DFT results

| Crystal | Space group | Case | expt. | Theory | Remark | Result |
|---|---|---|---|---|---|---|
| CrB-type CaSi | Cmcm | Sb_Si, Sb doping level: 12.5% | - | PBE+D3 | doubtful: the average over energy may be far from the value at the Fermi level itself, and can even change the other way | electronic density of states near the Fermi level (within about 0.4 eV) 0.439 states/eV per atom |
| alpha-NaAlO2 (11-20) surface | - | 4.3 Å slab | - | r2SCAN | - | IP 4.92 eV |
| Ge2 Ni1 Zn1 Zr2 (010) surface | Immm | 3.8 Å slab | - | PBEsol | - | work function 4.04 eV |
| ScSbSeTe2 | Cm | sheet, 2 layers | - | LDA | doubtful | CBM depth below vacuum 4.90 eV |
| Hf3 N5 Zr2 | C2/m | V_N[0] (next to 3 Hf and 3 Zr), supercell size: 30 atoms | - | PBEsol | doubtful: it relaxed to a cell whose proportions differ from the given one's by over 8% | electronic density of states near the Fermi level (within about 0.4 eV) 0.315 states/eV per atom |
| Sr3Fe2O5Cl2 | I4/mmm | - | ordered moment 4.4 μB (for Fe, neutron powder diffraction at low temperature) | r2SCAN | not the ground state | electronic density of states near the Fermi level (within about 0.4 eV) 0.179 states/eV per atom; degree of spin polarisation around E_F -47.61 %; maximum local spin moment 3.540 μ_B |
| Cd1 S2 Zn1 (11-20) surface | R3m | 3.9 Å slab | - | PBEsol | - | calculated electronic band gap 2.40 eV |
| Mo1 Nb2 Si6 (001) surface | C222 | 19.6 Å slab | - | r2SCAN | - | mean nearest-neighbour (NN) spacing 2.550 Å; slab thickness d between the centres of the outermost atoms 17.43 Å; minimum nearest-neighbour distance 2.526 Å |
| K6ZnS4 | P63mc | As substituting for S (7-fold site), 12.5% As | - | PW91 | - | total spin moment per cell 1 μ_B; maximum local spin moment 0.653 μ_B |
| Bi2 Ni3 Sn2 (001) surface | C2/m | 10.5 Å slab | - | r2SCAN | - | electronic density of states near the Fermi level (within about 0.2 eV) 0.481 states/eV per atom |
| Au1 Pd1 Sn2 (10-10) surface | P-3m1 | 11.0 Å slab | - | PBE | - | work function 4.19 eV |
| GeBiTe2 | P2/m | (110) surface, 12.3 Å film | - | PBEsol | - | calculated electronic band gap 0.00 eV |